Within PET-OMAD-S (machine-learned potential), rock-salt tantalum carbide(110) surface (Fm-3m, #225) (film thickness 11.0 Å) is found to have a γ_surf of 3.46 J/m². In experiments on TaC (phase not stated), the mean surface energy is 1.29 J/m² (1373 K).
Bi at the Ti position in 1T-titanium disulfide (P-3m1, #164) (1 in every 9 substituted) was studied in rev-vdW-DF2, where its ΔE_sub equals 5.14 eV.
The (10-10) surface of BaCu (P63/mmc) (7.8 Å film) was studied in PBE, where its theoretical VBM–CBM gap equals 0.00 eV.
Within PBEsol, IrRh2Sn(100) surface (I4/mmm, #139) (film thickness 7.9 Å) is found to have a γ_surf of 1.99 J/m².
S at the N position (site 1 of 4) in α-silicon nitride (1 in every 16 substituted) was studied in LDA, where its theoretical largest energy gap near the Fermi level equals 3.560 eV and its theoretical energy gap between occupied and unoccupied states equals 0.000 eV. As measured, undoped Si3N4 (P31c) has an optical gap of 5.6 eV (powder, diffuse reflectance edge).
A neutral Al interstitial in MgAl2S2Se2 (I41md) (28-atom cell, from the pure elements) was studied in PBEsol (remark: doubtful), where its defect formation energy equals 2.64 eV.
Within PBE, RhCo(11-20) surface (R-3m, #166) (film thickness 7.8 Å) is found to have a net magnetic moment μ of 1.14 μ_B/atom.
TiAu4 (I4/m) was studied in PET-OMat-S (machine-learned potential), where its formation energy per atom equals -0.31 eV/atom.